DFT results

| formula | symmetry | case | method | remark | result | experimental value |
|---|---|---|---|---|---|---|
| tetragonal Mg1 Pb4 S1 Se4 | #87 | - | SG4 | - | energy of formation -0.6 eV per atom | - |
| monoclinic Al2 Ge1 In2 Mg1 O8 | #8 | - | GAM | doubtful: it includes the strain energy of another functional's geometry | energy of formation -1.6 eV per atom | - |
| tetragonal Ni4 Ti3 | #139 | - | EAM (force field) | doubtful: it relaxed to a cell whose proportions differ from the given one's by over 8% | volume 14 Å³ per atom | Ni4 Ti3 (R-3): volume = 13.23 Å³/atom (diffraction) |
| YCuAl4Ge2 | R-3m | - | MACE-MPA-0 (machine-learned potential) | - | shear modulus (Hill average) 38.68 GPa; Young's modulus (Hill average) 100.0 GPa; elastic constant C11 137.5 GPa; elastic constant C12 48.99 GPa; elastic constant C13 57.24 GPa; elastic constant C33 122.8 GPa | - |
| orthorhombic Al1 As1 Ga2 N2 | #44 | - | r2SCAN | - | volume 14 Å³ per atom | - |
| tetragonal CH4N2Se | #113 | +3% biaxial strain in the (001) plane | LDA | doubtful: the result may have an error that comes from the set-up or the analysis | mean electron mass 2.02 electron masses | - |
| monoclinic Pd2 Pt1 Zn6 | #12 | -2.25% biaxial strain in the (001) plane | LDA (VWN) | - | density of states within about 0.2 eV of the Fermi level 0.266 states/eV per atom | - |
| hexagonal B3 Ru2 | #194 | +2.25% shear strain between [11-20] and [0001] | PBEsol+DMFT | - | largest lasting moment of a d shell in the paramagnet 0.049 μB; largest instantaneous moment of a d shell 1.512 μB; mass enhancement of the quasiparticles 1.122 | - |
| NaLiSnTeO6 | R3 | - | SevenNet-l3i5 (machine-learned potential) | without LO-TO splitting | top optical phonon 652 cm⁻¹ | - |
| tetragonal Co1 Cu2 In2 Pt1 Zr2 | #115 | - | r2SCAN | - | density of states within about 0.2 eV of the Fermi level 0.338 states/eV per atom; spin polarisation near the Fermi level -26.60 %; shear modulus (Hill average) 50.96 GPa; Young's modulus (Hill average) 136.3 GPa; elastic constant C11 229.0 GPa; elastic constant C12 61.65 GPa | - |
| tetragonal F2 Ge2 O1 | #137 | - | PBEsol | - | energy of formation -1.7 eV per atom | - |
| tetragonal Bi1 Cu1 Li2 S4 | #121 | - | HSE06 | - | theoretical smallest direct gap 0.736 eV; hole mass (harmonic mean over directions) 0.411 m_e | - |
| CsRb2ReO4 | I-4 | - | LDA | - | theoretical band gap 1.9 eV | - |
| WTe3 | Cmcm | - | r2SCAN+rVV10 | - | density 9.140 g/cm³; mean distance to the nearest neighbour 2.802 Å; lattice constant a 3.564 Å; lattice constant b 13.72 Å; lattice constant c 8.421 Å; mean distance from the W site to its 8 nearest neighbours 2.829 Å | - |
| hexagonal As1 C2 Mn4 Sn1 | #187 | - | LDA | not the ground state | net moment 0.7 μB per atom | - |
| tetragonal Fe2 Mn5 Pt3 | #123 | - | PBEsol | - | density of states within about 0.2 eV of the Fermi level 0.755 states/eV per atom; spin polarisation near the Fermi level 40.51 %; largest spin moment on one atom 3.711 μB | - |
| Ni2Ge | P4/nmm | -2% biaxial strain in the (001) plane | PBEsol | - | theoretical band gap 0.0 eV | - |
| rhombohedral Ag1 Co4 | #166 | - | r2SCAN | - | net moment 1.5 μB per atom | - |
| monoclinic As1 S3 Si1 | #12 | - | evGW0@r2SCAN | - | theoretical smallest direct gap 2.619 eV; median energy of the optical transitions 5.184 eV | - |
| SnTe | Pm-3m | at 8 GPa | HSE06 | - | theoretical band gap 0.0 eV | SnTe (rock salt, Fm-3m) at ambient pressure: band gap = 0.18 eV |
| monoclinic As3 Hf1 La1 Zn1 | #11 | - | PET-MAD-S 1.6 (machine-learned potential) | - | volume 23 Å³ per atom | - |
| rhombohedral Ti3 W2 | #166 | - | EAM (force field) | - | volume 17 Å³ per atom | - |
| tetragonal Al1 Fe1 Ir6 | #123 | spins parallel | LDA | - | density of states within about 0.4 eV of the Fermi level 0.948 states/eV per atom; spin polarisation near the Fermi level 15.65 %; largest spin moment on one atom 1.916 μB | - |
| orthorhombic Fe5 Mn1 Pd2 | #47 | - | vdW-DF2 | - | net moment 2.2 μB per atom | - |